Calculated properties

Task: estimate the PBE result for a (001) film of YbSi (about 8 Å thick, with Sb for the outermost Si).
Answer: work function 3.1 eV

Q: What does r2SCAN give for GaAlO3 (Cc, no. 9)?
A: The formation energy is -2.6 eV/atom.

Q: What does PBE+D3 give for Na2Ag3Cl5 (C2/m, no. 12)?
A: The electron effective mass is 0.33 m_e.

Experiment gives BN (hexagonal (h-BN), P63/mmc) a smallest direct gap of 6.4 eV (film, 300 K, photocurrent spectroscopy).
Task: estimate the r2SCAN+rVV10 result for BN (P-6m2).
Answer: calculated smallest direct gap 5.074 eV

Q: What does PBEsol give for a neutral Mo antisite on the W site in W2MoSi6 (C222, no. 21) (36-atom cell)?
A: The mean outward shift of the defect site's first shell of neighbours is -0.004 Å and the largest shift of a host atom is 0.008 Å.

Task: estimate the HSE06 result for a sheet of boron phosphide (BP) (P6_3/mmc, no. 194) (1 layer).
Answer: electron affinity 4.1 eV

Task: estimate the PBEsol result for a (010) film of PtNiGe2 (about 11 Å thick (on the ordered crystal's own axes), with Al for the outermost Ge) (remark: doubtful).
Answer: density of states within about 0.2 eV of the Fermi level 0.405 states/eV per atom

Q: What does PBEsol give for the (001) surface of RuIn3 (P42/mnm) (10.9 Å film)?
A: The work function is 4.3 eV.